SnZnNa2SSe3 (Cm) was studied in HSE06, where its formation energy equals -0.84 eV per atom.

Within r2SCAN, Fe2PdCo5 (R3m) is found to have a volume of 11.8 Å³ per atom.

ScSb (P63/mmc) (NiAs-type starting geometry) was studied in RPA@r2SCAN, where its formation energy equals -1.07 eV per atom. Measurements on ScSb (Fm-3m) find a formation enthalpy of -224 kJ/mol (298 K, direct synthesis calorimetry).

Within WC, Heusler AlCo2Ta ((110) biaxial strain, ε = +2%) is found to have a magnetic moment of 0.50 μB per atom. In the lab, unstrained AlCo2Ta (Fm-3m) shows a saturation moment per atom of 0.375 μB.

AgSc5S8 (F-43m) ((111) biaxial strain, ε = +1%) was studied in PBEsol, where its computed smallest direct gap equals 1.259 eV.

Within optB88-vdW, W2Zr (Fd-3m) is found to have a density of states within about 0.2 eV of the Fermi level of 0.464 states/eV per atom.

Sc5Co4Sb (P4/mmm) (spins ferromagnetic) was studied in PBEsol, where its magnetic moment equals 0.04 μB per atom.

Within r2SCAN, Ni5CoPt4 (P4/mmm) is found to have a density of states within about 0.2 eV of the Fermi level of 1.053 states/eV per atom, a spin polarisation near the Fermi level of -65.80 %, a largest spin moment on one atom of 2.076 μB and an orbital moment of the most magnetic element of 0.089 μB.